r²SCAN+rVV10 gives InTe2Se [P21/m] a volume of 29.7 Å³/atom.
r²SCAN+rVV10 gives Sc6O [P-31m] a volume of 20.7 Å³/atom.
HSE predicts that Nd2ZnPtO6 [P21/c] has a volume of 12.3 Å³/atom.
r²SCAN+rVV10 predicts that V5Te8 [C2/m] has a volume of 24.6 Å³/atom.
optB86b-vdW gives Si2Te [Cmcm] a volume of 25.8 Å³/atom.
r²SCAN gives YHf3N [Pm-3m] a volume of 19.4 Å³/atom.
HSE gives BaZnPF [P4/nmm] a volume of 20.5 Å³/atom. Experiment gives it a volume of 20.42 Å³/atom (293 K, diffraction).
revTPSS gives Sc3ZrN3 [I-43m] a volume of 13.3 Å³/atom.
HSE gives magnesium nitride chloride [R-3m] a volume of 13.9 Å³/atom.
r²SCAN gives ZrAl4C4 [P-3m1] a volume of 11.8 Å³/atom.
r²SCAN gives Sr2Ca3Pb3 [P63/mcm] a volume of 36.2 Å³/atom.
rev-vdW-DF2 gives HgRe2O8 [P-3m1] a volume of 16.0 Å³/atom.
r²SCAN gives Sc2CuAl3 [P63/mmc] a volume of 17.0 Å³/atom.
r²SCAN predicts that K2Sn(SO4)2 [R-3m] has a volume of 13.8 Å³/atom.
r²SCAN+rVV10 predicts that Li4MgSb2 [R3m] has a volume of 20.2 Å³/atom.
HSE gives Sr2CaMoO6 [P21/c] a volume of 13.7 Å³/atom. When it is measured, the volume is 13.79 Å³/atom (diffraction).